First-principles data

[r²SCAN] SnW₈ [I4/mmm, tetragonal]: atomic volume = 16.4 Å³ per atom
[r²SCAN] Ni₆Pt₂Co₃Fe [Immm, orthorhombic]: atomic volume = 11.6 Å³ per atom
[HSE] WTa₂ZrC₄ [C2/m, monoclinic]: atomic volume = 11.2 Å³ per atom
[HSE] Sn₂BO₃Cl [P321, trigonal]: atomic volume = 18.5 Å³ per atom
[GGA-PBEsol] Cd₂BaLi₂Ge₂ [C2/m, monoclinic]: atomic volume = 22.0 Å³ per atom
[GGA-PBEsol] Hf2Ni2Sn [P42/mnm]: atomic volume = 16.3 Å³ per atom
[HSE] Ge4Se7O [P1]: atomic volume = 27.3 Å³ per atom
[PET-OMat-S (machine-learned potential)] Al₂GaNiPd₂Hf₃ [Amm2, orthorhombic]: atomic volume = 16.8 Å³ per atom
[PET-MAD-S 1.6 (machine-learned potential)] BiRaO₂I [Cmcm, orthorhombic]: atomic volume = 27.3 Å³ per atom
[GGA-PBEsol] perovskite calcium ferrate(IV) [Pnma, orthorhombic]: atomic volume = 10.2 Å³ per atom
[GGA-PBEsol] zinc metagermanate (ZnGeO₃) [Ibam, orthorhombic]: atomic volume = 13.3 Å³ per atom
[GGA-PBEsol] NiMoAlB2 [C2/m]: atomic volume = 10.4 Å³ per atom
[GGA-PBEsol] L10 HgPt: atomic volume = 17.2 Å³ per atom [measured: volume = 16.88 Å³/atom (diffraction)]
[r²SCAN] potassium hexachloromanganate(IV) (K₂MnCl₆) [Fm3̄m, cubic]: atomic volume = 25.3 Å³ per atom [measured: volume = 24.92 Å³/atom (diffraction)]
[PET-MAD-S 1.6 (machine-learned potential)] BiPtS [P2₁3, cubic]: atomic volume = 21.4 Å³ per atom
[GGA-PBEsol] SnTiS₄ [P2₁/c, monoclinic]: atomic volume = 18.9 Å³ per atom
[PET-OMAD-S (machine-learned potential)] MoHfN₂ [Pnma, orthorhombic]: atomic volume = 10.6 Å³ per atom
[HISS] InAu₈ [I4/mmm, tetragonal]: atomic volume = 17.8 Å³ per atom
[GGA-PBEsol] B₄As₃P [P6₃mc, hexagonal]: atomic volume = 13.1 Å³ per atom
[MACE-MPA-0+D3(BJ) (machine-learned potential)] Li2AgI3 [Cmc21]: atomic volume = 32.4 Å³ per atom
[PET-OMat-S (machine-learned potential)] Zn₄BeS₃Te₂ [R3m, rhombohedral]: atomic volume = 22.6 Å³ per atom
[PET-OMat-S (machine-learned potential)] Sn₂IrRhBa [I4̄m2, tetragonal]: atomic volume = 24.7 Å³ per atom
[r²SCAN] Sn₂Au₃Sb₂ [C2/m, monoclinic]: atomic volume = 24.4 Å³ per atom
[PET-OMat-S (machine-learned potential)] InCuTeS [Cc, monoclinic]: atomic volume = 26.0 Å³ per atom